Calculated properties

formula & symmetry & system & method & theoretical smallest direct gap [eV] & experiment \\
\hline
Na3OCl & Pm-3m & +1% biaxial strain in the (111) plane & GW (G0W0 from PBEsol) & 4.045 & - \\
W4S5Se3 & Pm & - & GW (G0W0 from PBE) & 1.543 & - \\
HfSi3O8 & Cmmm & - & HSEsol & 5.049 & - \\
cubic ZrO2 & - & - & GW (G0W0 from PBE) & 5.200 & ZrO2 (monoclinic, P21/c): smallest direct gap = 5.3 eV (electron energy loss spectroscopy) \\
Ga5AlP6 & Cm & - & GLLB-SC & 2.671 & - \\
SnPbS4 & P3m1 & - & r2SCAN+D3(BJ) & 0.984 & - \\
zirconium selenide ZrSe2 & I4_1/amd & - & GFN1-xTB (tight binding) & 0.480 & ZrSe2 (P-3m1): smallest direct gap = 1.61 eV \\
TiSiC2 & P3m1 & - & PBE & 1.076 & - \\
sodium scandium chloride Na3ScCl6 & P2_1/c & -1.6% equibiaxial strain in (001) & HSE06 & 5.730 & - \\
Sn2STe & - & sheet, +4% biaxial strain in its plane & PBEsol & 0.843 & - \\
h-BN & P63/mmc & -1.5% biaxial strain in the (0001) plane & HSE06@PBE & 4.978 & BN (hexagonal (layered), P63/mmc): smallest direct gap = 6.42 eV (film, 300 K, photocurrent excitation spectroscopy) \\
Mg2SSe & R3m & - & rSCAN & 3.343 & - \\